compound	space group	case	theory	calculated band gap [eV]	lab value
Bi2ScSbTe6	#8	2D slab, 1 layer	HSE06	1.5	-
InGaN2	P3m1	-	r2SCAN	0.7	In0.5Ga0.5N (alloy, wurtzite, P63mc): band gap 1.75 eV (film, 295 K, optical absorption)
rocksalt LiI (001) surface	-	11.8 Å film	HSE06@PBE	5.2	bulk LiI (rock salt, Fm-3m): band gap 6.1 eV (mostly low-temperature values)
ottemannite Sn2S3 (010) surface	-	3.8 Å film	HSE06@PBE	3.1	bulk Sn2S3 (Pnma): band gap 1.1 eV (single crystal, XPS and inverse photoemission)
ordered In0.75Ga0.25Te0.5Se0.25S0.25	-	2D slab	HSE06	2.0	-
CdI2-type HfSe2	-	2D slab, 2 layers	PBE0@PBE	1.9	bulk HfSe2 (P-3m1): band gap 1.31 eV (20 K, transmittance and thermoreflectance)
NaCl-type SnSe (110) surface	-	19.2 Å film	r2SCAN	0.0	bulk SnSe (orthorhombic distorted rocksalt): band gap 0.9 eV
alpha-V2O5 (010) surface	#59	17.3 Å film	HSE06	2.4	bulk V2O5 (Pmmn): optical gap 2.31 eV (powder, diffuse reflectance)
corundum-type In2O3 (0001) surface	#167	4.9 Å film	HSE06@PBE	2.7	bulk In2O3 (corundum type, R-3c): band gap 3.0 eV (approximate)
Al3PAs2 (100) surface	#119	10.0 Å film	r2SCAN	1.2	-
zincblende GaSb	#216	-	HSE06	0.5	band gap 0.7 eV (zincblende, 300 K)
ordered Mg0.5Zn0.5O (11-20) surface	#160	4.9 Å film	r2SCAN	2.5	Mg0.5Zn0.5O (alloy, P63mc): band gap 4.5 eV (film)
GeC3	#115	-	GFN1-xTB (tight binding)	3.2	-
TiVSi2 (010) surface	#65	8.4 Å film	LDA	0.0	-
ordered Ga0.5Al0.5BN2 (010) surface	#8	7.1 Å film	HSE06@PBE	3.4	-
BiCuSeO	P4/nmm	(100) surface, 3.9 Å film	PW91	0.4	bulk BiCuSeO (ZrCuSiAs type, P4/nmm): band gap 0.8 eV
ordered Ga0.6Al0.4As0.8Sb0.2	#44	-	PBE0	1.8	-
ordered Cd0.75Zn0.25S	#25	-	PBEsol	1.1	-
CuTi	-	(100)-cut slab, about 8 Å thick	PBE	0.0	-
B4 MgO (10-10) surface	-	11.4 Å film	HSE06	4.3	bulk MgO (rock-salt, Fm-3m): band gap 8.0 eV (approximate value)
MoTi	-	(010)-cut slab, about 9 Å thick ({110} on the underlying cubic axes)	PBEsol	0.0	-
ordered Cs0.5Rb0.5I (11-20) surface	#166	5.4 Å film	HSE06@PBE	4.6	-
3R-MoS2	-	2D slab, 3 layers	HSE06@PBE	1.5	-
ordered GaTe0.5Se0.5	#156	2D slab, 1 layer	r²SCAN+D3(BJ)	1.7	GaTe0.5Se0.5 (alloy, monoclinic, C2/m): band gap 1.8 eV (nanostructure, photoluminescence)